DFT results

CdZnSn₂O₆ in R3, +1% biaxial strain in (0001), no Poisson relaxation by SevenNet-0 (machine-learned potential) => strain energy Es 2.857 meV per atom, ⟨σ∥⟩ (tension positive) 3.501 GPa
RuCoPtSi6 in P3m1 by PET-OMat-S (machine-learned potential) => lowest q = 0 optical phonon frequency ν_opt (minus sign if imaginary) 62.26 cm⁻¹
Th₂BiN₂ in I4/mmm, under 4 GPa pressure by optB86b-vdW => average volume per atom 22 A^3/atom [measured: Th2BiN2 (I4/mmm) at ambient pressure: volume = 22.62 Å³/atom (diffraction)]
Ga5AlN5Sb in P3m1 by vdW-DF => density of states N(E) averaged over approximately EF ± 0.4 eV 0.109 states/eV per atom
Ni₂Al₅ in I4/mmm, under uniaxial strain of +2.4% in the [110] direction by DFT (LDA) => density of states N(E) averaged over approximately EF ± 0.2 eV 0.309 states/eV per atom, uniaxial stress (tension positive) 4.024 GPa
CoPd₂Mn in Cm by MACE-MPA-0 (machine-learned potential) => E_form 0.0 eV/atom
Nb in Im-3m by SCAN => density of states N(E) averaged over approximately EF ± 0.2 eV 1.485 states/eV per atom, Fermi velocity averaged over the Fermi surface 5.709 10⁵ m/s, stiffness matrix element C11 245.7 GPa, stiffness matrix element C12 141.2 GPa, stiffness matrix element C44 -5.93 GPa [measured: C11 = 245 GPa (single crystal, 298 K), C12 = 139 GPa (bcc, single crystal), C44 = 28.5 GPa (300 K)]
Cu6GaSn in Pmm2 by PET-OMAD-S (machine-learned potential) (remark: without LO-TO splitting) => ω_max(Γ) 232 cm⁻¹